trigonal In$_{2}$GaN$_{2}$As in #156 by PET-OMat-S (machine-learned potential) => volume 18 Å³ per atom
HfZrTa2Si2 in I4mm by TM => calculated band gap 0.0 eV
rock salt SrO by LDA (VWN) => calculated smallest direct gap 3.227 eV [experimental value: smallest direct gap = 5.79 eV (at X, at an unstated temperature, by optical measurements, on a single crystal)]
Hf2NiS4 in Cm by PBEsol => bulk modulus 82 GPa
tetragonal VNi$_{2}$Ga in #123 by r2SCAN => lattice constant a 2.623 Å, lattice constant c 6.851 Å, density 8.386 g/cm³, mean distance to the nearest neighbour 2.510 Å
monoclinic MgZnCd$_{2}$Te$_{4}$ in #8, biaxially strained by -3% in the (010) plane by GW (G0W0 from r²SCAN) => calculated smallest direct gap 2.153 eV
orthorhombic MoW$_{2}$N$_{6}$ in #21, at 1.5 gigapascals by HSE03+SOC => calculated band gap 1.2 eV
tetragonal Pd$_{2}$AuIn in #123 by PET-OMAD-S (machine-learned potential) => volume 16 Å³ per atom